First-principles data

PET-MAD-S 1.6 (machine-learned potential) run on Hf2Ti2Cu3 [No. 156] finished: V/N = 15.8 Å^3/atom
SevenNet-l3i5 (machine-learned potential) run on Pb4CGe3 [P3m1] (remark: doubtful: it relaxed to a cell whose proportions differ from the given one's by over 8%) finished: Hill shear modulus = 8.21 GPa, E_Hill = 23.16 GPa, elastic tensor component C11 = 51.17 GPa, elastic tensor component C12 = 29.82 GPa, elastic tensor component C13 = 41.13 GPa, elastic tensor component C33 = 76.28 GPa
DFT-r2SCAN run on Gd2Ni8AlGe [Immm] finished: V/N = 13.9 Å^3/atom
SevenNet-0 (machine-learned potential) run on Ru6Al2GaB6 [No. 12] (remark: doubtful: it relaxed to a cell whose proportions differ from the given one's by over 8%) finished: V/N = 10.6 Å^3/atom
DFT-PBEsol run on K2BaIrO4 [No. 119] (remark: doubtful) finished: mh* (harmonic average over directions) = 3.399 m_e
PET-OMAD-S (machine-learned potential) run on Rb2WClI2Br3 [Fmm2], -0.5% uniaxial strain along [100] finished: V/N = 32.9 Å^3/atom
DFT-r2SCAN run on Rh4CuAl5 [No. 123] finished: V/N = 13.2 Å^3/atom
DFT-PBEsol run on FePt6Pd [No. 25] finished: formation energy from the elements = -0.04 eV/atom
DFT-r2SCAN run on Ti6NiAl [Pm-3] finished: V/N = 15.7 Å^3/atom
SevenNet-l3i5 (machine-learned potential) run on Nb3AlN2 [No. 194] (remark: without LO-TO splitting) finished: ω_max(Γ) = 559 cm-1
mBEEF run on Ag3CuRu2 [No. 38], +1.5% biaxial strain in the (001) plane finished: calculated band gap = 0.00 eV
DFT-r2SCAN run on LaYbH2O4 [No. 6], -2.4% biaxial strain in the (100) plane finished: V/N = 11.4 Å^3/atom
DFT-HSE06 run on RhCoRu2Ni2 [No. 8], at 8 GPa (remark: doubtful: the cells may be in different spin or electronic states, so their differences needn't come from the stated change) finished: V/N = 12.3 Å^3/atom
MACE-MPA-0 (machine-learned potential) run on cubic inverse perovskite Ca3SiO finished: formation energy from the elements = -1.53 eV/atom
SevenNet-0 (machine-learned potential) run on ZnAl2O4 [No. 63] finished: V/N = 9.0 Å^3/atom; vs observed: ZnAl2O4 (Fd-3m): volume = 9.46 Å³/atom (diffraction)
DFT-r2SCAN run on CuHg2GaS4 [I-42m] finished: lowest ω_opt(Γ) (< 0 if imaginary) = 37.34 cm-1
DFT-HSE06 run on NbIr3 [No. 194] finished: N(E) within ~0.2 eV of EF = 0.268 states/eV per atom, Hill shear modulus = 219.5 GPa, E_Hill = 546.5 GPa, elastic tensor component C11 = 668.1 GPa, elastic tensor component C12 = 206.3 GPa, elastic tensor component C13 = 184.0 GPa
DFT-r2SCAN run on Cu2ZnSnS4 [No. 6] finished: ΔE relative to the Pmn21 configuration = 42.77 meV atom⁻¹
SevenNet-l3i5 (machine-learned potential) run on UFe4C4 [I4/m] (remark: doubtful: the cell is unstable against strain in DFT) finished: elastic tensor component C44 = 64.05 GPa, ν_VRH = 0.324, speed of sound (longitudinal, polycrystalline) = 5.198 km/s, polycrystalline shear wave velocity = 2.653 km/s, Debye temperature ΘD from the average sound velocity = 410.4 K
DFT-HSE06 run on Sr5N2Se2 [No. 12] finished: calculated band gap = 1.54 eV
DFT-HSE06 run on AgCuHgGeS4 [No. 40] (remark: doubtful: it includes the strain energy of another functional's geometry) finished: formation energy from the elements = -0.21 eV/atom
MACE-MPA-0+D3(BJ) (machine-learned potential) run on Ca3LuNP2 [No. 71] finished: lowest ω_opt(Γ) (< 0 if imaginary) = 79.15 cm-1
r2SCAN0 run on C6H16CoN10O8 [No. 2], +2.4% biaxial strain in the (001) plane finished: net magnetic moment μ = 0.07 Bohr magnetons per atom
HISS run on Fe5Hg [Cmmm] (remark: doubtful) finished: V/N = 15.0 Å^3/atom